Computed values

| formula | space group | system | measured | functional | result |
|---|---|---|---|---|---|
| Al₆PtNi₆SrO₁₈ | R3̄, rhombohedral | - | - | DFT-HSE06 | calculated direct band gap 3.66 eV; D_calc 5.86 g/cm^3; decomposition energy (negative if stable) 86 meV/atom |
| Na₃CoC₂O₆Cl | Fd3̄, cubic | - | - | r2SCAN+U | calculated direct band gap 3.42 eV |
| Ba2Si5N8 | Pmn21 | - | optical gap = 4.0 eV (approximate, reflection spectra) | DFT-HSE06 | calculated direct band gap 4.13 eV |
| Ag₂TeO₃ | P2₁/c, monoclinic | - | - | DFT-HSE06 | calculated direct band gap 3.42 eV; D_calc 6.72 g/cm^3; decomposition energy (negative if stable) 41 meV/atom |
| InMg₃LaAs₄ | P4̄2m, tetragonal | - | - | r2SCAN+rVV10 | calculated direct band gap 1.30 eV |
| IrLuO₄ | Pnnm, orthorhombic | - | - | DFT-HSE06 | calculated direct band gap 2.04 eV; D_calc 9.15 g/cm^3 |
| V₄ZnS₈ | F4̄3m, cubic | - | - | DFT-r2SCAN | calculated direct band gap 0.70 eV |
| Ta₂HfO₇ | Ima2, orthorhombic | - | - | r2SCAN+rVV10 | calculated direct band gap 3.50 eV |
| K₄BN₂Cl | Fdd2, orthorhombic | - | - | DFT-r2SCAN | calculated direct band gap 1.44 eV |
| troilite (FeS) | - | - | band gap = 0.04 eV (hexagonal troilite) | DFT-r2SCAN | calculated direct band gap 0.96 eV |
| Ra2SiO4 | P-3m1 | - | - | DFT-HSE06 | calculated direct band gap 4.76 eV |
| AgCoSe₂O₆ | P2₁/c, monoclinic | - | - | DFT-HSE06 | calculated direct band gap 2.11 eV; D_calc 5.19 g/cm^3; decomposition energy (negative if stable) 60 meV/atom |
| MnLi₄Te₃ | P3̄m1, trigonal | - | - | DFT-HSE06 | calculated direct band gap 2.57 eV |
| Mn2TcO6 | P-31m | - | - | DFT-HSE06 | calculated direct band gap 2.38 eV; D_calc 5.88 g/cm^3; decomposition energy (negative if stable) 76 meV/atom |
| Ni2HfO5 | P1 | - | - | r2SCAN+U | calculated direct band gap 0.44 eV |
| rock-salt RbCl | - | treated as non-magnetic | RbCl (rocksalt, Fm-3m): band gap = 8.2 eV (80 K, direct, Γ15(3/2)-Γ1 interband threshold, optical absorption) | DFT-r2SCAN | calculated direct band gap 5.55 eV |
| HfO₂ | P4₂/nmc, tetragonal | - | HfO2 (phase not stated): smallest direct gap = 5.9 eV | DFT-HSE06 | calculated direct band gap 6.45 eV |
| RuAuF₇ | P2₁/m, monoclinic | - | - | HSE06+D3 | calculated direct band gap 2.12 eV; D_calc 4.98 g/cm^3 |
| AuCs | I4₁/acd, tetragonal | - | AuCs (CsCl type, Pm-3m): optical gap = 2.6 eV (298 K) | DFT-HSE06 | calculated direct band gap 1.26 eV; calculated band-gap energy (incl. SOC) 1.16 eV |
| Mn₃SiO₈ | C2/m, monoclinic | - | - | DFT-r2SCAN | calculated direct band gap 1.24 eV |
| TeO2F2 | P21/c | - | - | r2SCANh | calculated direct band gap 4.01 eV; D_calc 5.06 g/cm^3; decomposition energy (negative if stable) -5 meV/atom |
| Th₂SbON | P3m1, trigonal | - | - | DFT-HSE06 | calculated direct band gap 0.44 eV |
| InZn₂AsN₄ | I4̄2m, tetragonal | - | - | DFT-HSE06 | calculated direct band gap 2.16 eV |
| FeLiSe₂ | P1, triclinic | - | - | r2SCAN+rVV10 | calculated direct band gap 1.01 eV |
| W₂BaO₇ | P2₁/c, monoclinic | - | - | DFT-r2SCAN | calculated direct band gap 3.51 eV |
| RhLiNa₂H₄ | Cmcm, orthorhombic | - | - | DFT-HSE06 | calculated direct band gap 1.51 eV |
| Mg₂SbI | Cmcm, orthorhombic | - | - | r2SCAN+rVV10 | calculated direct band gap 1.66 eV |
| In₂SiSe₅ | Pc, monoclinic | - | - | r2SCAN+rVV10 | calculated direct band gap 1.31 eV |
| Al₂Te₂S | P2₁/c, monoclinic | - | - | r2SCAN+rVV10 | calculated direct band gap 3.07 eV |
| GeO | Pnma, orthorhombic | - | - | DFT-HSE06 | calculated direct band gap 2.38 eV; calculated band-gap energy (incl. SOC) 1.84 eV |
| CdSr₂As₂ | Cmc2₁, orthorhombic | - | - | DFT-HSE06 | calculated direct band gap 1.25 eV |
| ScNiCaO₄ | P2₁/c, monoclinic | - | - | r2SCAN+U | calculated direct band gap 0.91 eV |